| crystal | space group | system | expt. | theory | remark | result |
|---|---|---|---|---|---|---|
| TaBeB | No. 187 | - | - | r2SCAN | - | magnetic moment per atom 0.00 μB/atom |
| HfTa$_2$B$_6$ (11$\bar{2}$1) surface | No. 191 | - | - | r2SCAN | - | work function 4.35 eV |
| B20 CoSi | No. 198 | - | formation enthalpy = -24 kcal/mol (FeSi type) | r2SCAN | - | formation energy per atom -0.48 eV atom⁻¹ |
| rock-salt LiBr | - | - | bulk modulus = 24.1 GPa (ultrasonic) | r2SCAN+rVV10 | - | bulk modulus 30 GPa |
| Ba$_2$Mg(BO$_3$)$_2$ | No. 166 | - | - | HSE06 | - | theoretical direct gap E$_g$^dir 6.61 eV |
| Li$_2$Co(CO$_3$)$_2$ | No. 43 | - | - | HSE06 | - | theoretical direct gap E$_g$^dir 5.11 eV |
| Ti2NbB4 | Imm2 | - | - | r2SCAN | - | mass density 5.54 g/cm^3; energy relative to competing phases 0 meV/atom; atomisation energy per atom 6.78 eV atom⁻¹; total DOS at the Fermi energy 0.26 per eV per atom |
| Hg$_3$Bi$_4$Sb$_2$ | No. 164 | - | - | r2SCAN+rVV10 | - | formation energy per atom 0.03 eV atom⁻¹ |
| EuZnGe | No. 194 | - | saturation moment per atom = 2.333 μB (hexagonal ZrBeSi-type, single crystal, in a saturating field, 1.8 K, SQUID magnetometry) | r2SCAN | - | highest magnetic moment on any atom 6.82 μB; magnetic polarization J 1.20 T; absolute value of the spin polarization at E$_F$ 94 %; energy advantage of parallel spin alignment over the best alternative arrangement 32 meV per magnetic atom |
| chalcopyrite AgAlTe$_2$ | - | light: 520, lifetime: 1, gap: HSE06, bands: semilocal, shift: 0.34 | band gap = 2.27 eV (300 K, room-temperature measurement quoted from Tell et al.) | HSE06, with r2SCAN's spin-orbit correction and a shift set by hand | with an input set by hand | theoretical cell absorber E$_g$ 2.27 eV |
| ilmenite-type MgGeO$_3$ | - | - | - | AFQMC on cohesion (against r2SCAN) | - | AFQMC correction to E$_{coh}$ 0.01 eV atom⁻¹ |
| MnCo5Ga2 | P4/mmm | (113) surface | - | r2SCAN | - | specific surface energy 2.22 J/m² |
| CdS$_2$O$_3$·2H$_2$O (102) surface | No. 14 | - | - | r2SCAN+rVV10 | - | specific surface energy 0.33 J/m² |
| NdSb$_3$Te$_6$ | No. 11 | - | - | HSE06 | 4f levels left out | theoretical direct gap E$_g$^dir 0.84 eV; theoretical SOC-corrected band gap 0.61 eV |
| NaTlBi$_2$ (111) surface | No. 123 | - | - | r2SCAN | - | work function 3.56 eV |
| rock-salt ThN | No. 225 | - | density = 11.9 g/cm³, cohesive energy = 1426 kJ/mol (heats of formation) | r2SCAN | - | mass density 11.83 g/cm^3; energy relative to competing phases -94 meV/atom; atomisation energy per atom 7.09 eV atom⁻¹; total DOS at the Fermi energy 0.51 per eV per atom |
| AlB2-type MnB2 | P6/mmm | - | band gap = 0 eV (a metal, no gap) | r2SCAN+DMFT at 600 K with a fixed double counting, paramagnetic | - | DMFT gap in the paramagnetic phase 0.0 eV; maximum DMFT instantaneous local moment √⟨m_z²⟩ 2.38 μB; DMFT long-time local moment along one axis in the paramagnetic state, maximum over sites 1.64 μB |
| (CH$_6$N$_3$)(N$_3$O$_4$) | No. 2 | - | - | r2SCAN+rVV10 | - | shear modulus 6 GPa; Young's modulus 18 GPa |
| InGaAlSb$_3$ | No. 44 | - | - | r2SCAN+rVV10 | - | bulk modulus 53 GPa |
| Fe$_3$Al$_2$Ge (10$\bar{1}$2) surface | No. 194 | - | - | r2SCAN | - | specific surface energy 1.60 J/m² |
| ZrMn$_6$GaGe$_5$ | No. 187 | - | - | r2SCAN | - | formation energy per atom -0.27 eV atom⁻¹ |
| YCo$_2$Si | No. 62 | - | - | r2SCAN | - | mass density 6.36 g/cm^3; energy relative to competing phases 139 meV/atom; atomisation energy per atom 4.96 eV atom⁻¹; total DOS at the Fermi energy 0.56 per eV per atom |
| ZrTi$_2$H$_4$ | No. 227 | - | - | PBEsol+DMFT at 600 K with a fixed double counting | - | magnetic-ion character at the poorer band edge in DMFT, set to 0 if gapless or if a wide band determines the gap 0.00 % |
| trigonal KLiSO$_4$ | - | - | - | r2SCAN+rVV10 | - | formation energy per atom -2.09 eV atom⁻¹ |